Task: estimate the DFT-PBEsol result for La$_{2}$TeSeO$_{6}$F$_{2}$ [P1].
Answer: mean electronic relative permittivity 3.176 and long-wavelength refractive index (mean over directions) 1.782

Q: What does GAM give for monoclinic AlNbO4 [C2/m] (+3% uniaxial strain along [010])?
A: The mean electronic relative permittivity is 4.155 and the long-wavelength refractive index (mean over directions) is 2.038.

Q: What does EV93 give for BaN$_{6}$ [Fddd]?
A: The mean electronic relative permittivity is 2.834 and the long-wavelength refractive index (mean over directions) is 1.683.

Q: What does DFT-PBEsol give for NaAgLiRhH$_{6}$ [P3m1]?
A: The mean electronic relative permittivity is 4.122, the long-wavelength refractive index (mean over directions) is 2.030 and the birefringence (extraordinary less ordinary index) is -0.355.

Q: What does DFT-PBEsol give for ordered KSe$_{0.5}$S$_{0.5}$ [P6$_{3}$mc] (+4.5% biaxial strain in (0001), no Poisson relaxation) (remark: doubtful)?
A: The mean electronic relative permittivity is 3.716 and the long-wavelength refractive index (mean over directions) is 1.928.

Q: What does DFT-PBEsol give for ordered Ga$_{2}$Te$_{0.5}$S$_{1.5}$Se [Cm]?
A: The mean electronic relative permittivity is 6.219 and the long-wavelength refractive index (mean over directions) is 2.494.

Task: estimate the DFT-PBEsol result for ordered Al$_{0.5}$In$_{0.5}$N [P$\bar{4}$m2] (+3% uniaxial strain parallel to [100]) (remark: doubtful).
Answer: mean electronic relative permittivity 6.500 and long-wavelength refractive index (mean over directions) 2.550

Q: What does DFT-r2SCAN give for Rb2AuAgTe2 [C2/m] (on the lattice of Rb2AuAgSe2)?
A: The mean electronic relative permittivity is 5.176 and the long-wavelength refractive index (mean over directions) is 2.275.

Q: What does DFT-PBEsol give for MgTe [F$\bar{4}$3m]?
A: The mean electronic relative permittivity is 5.583, the mean lattice thermal conductivity at 300 K is 10.85 W/(m K), the mean lattice thermal conductivity at 300 K with a single isotope of each element is 11.19 W/(m K), the long-wavelength refractive index (mean over directions) is 2.363 and the birefringence (extraordinary less ordinary index) is 0.000.

Q: What does EV93 give for NaCaAlH$_{6}$ [F$\bar{4}$3m]?
A: The mean electronic relative permittivity is 3.681, the long-wavelength refractive index (mean over directions) is 1.919 and the birefringence (extraordinary less ordinary index) is 0.000.

Task: estimate the DFT-PBEsol result for MgSiPAs [I2$_{1}$2$_{1}$2$_{1}$] (remark: doubtful).
Answer: mean electronic relative permittivity 9.560 and long-wavelength refractive index (mean over directions) 3.092

Q: What does DFT-PBEsol give for ordered In$_{0.5}$Al$_{0.5}$P [R3m] ((11$\bar{2}$0)-plane biaxial strain: +2%) (remark: doubtful)?
A: The mean electronic relative permittivity is 9.729 and the long-wavelength refractive index (mean over directions) is 3.119.
When In0.5Al0.5P (alloy, F-43m) is measured, the refractive index is 2.9251 (film, at 1735.21 nm, spectroscopic ellipsometry at 1.735 µm).

Task: estimate the DFT-PBEsol result for ordered LiBa$_{0.5}$Sr$_{0.5}$P [P$\bar{3}$m1] (remark: doubtful).
Answer: mean electronic relative permittivity 8.844 and long-wavelength refractive index (mean over directions) 2.974

Task: estimate the DFT-PBEsol result for HgBe7S5Se3 [P3m1] (remark: doubtful).
Answer: mean electronic relative permittivity 6.236 and long-wavelength refractive index (mean over directions) 2.497

Q: What does DFT-PBEsol give for AgAuAs$_{2}$O$_{4}$ [Pm]?
A: The mean electronic relative permittivity is 7.254 and the long-wavelength refractive index (mean over directions) is 2.693.

Task: estimate the DFT-PBEsol result for BeCdGe$_{2}$P$_{4}$ [I$\bar{4}$] (remark: doubtful).
Answer: mean electronic relative permittivity 12.03 and long-wavelength refractive index (mean over directions) 3.468